Calculated properties

- WVS2Se2 (space group P3m1), -1.2% equibiaxial strain in (0001): rev-vdW-DF2 total magnetic moment per atom 0.13 μB per atom
- orthorhombic lanthanum chromite, moments aligned ferromagnetically: DFT-PBE total magnetic moment per atom 0.60 μB per atom
- Fe2PtNi (space group Pmmm): PW91 total magnetic moment per atom 1.60 μB per atom
- fct CoPt: DFT-PBE total magnetic moment per atom 1.14 μB per atom [measured: net moment = 1.2 μB/atom]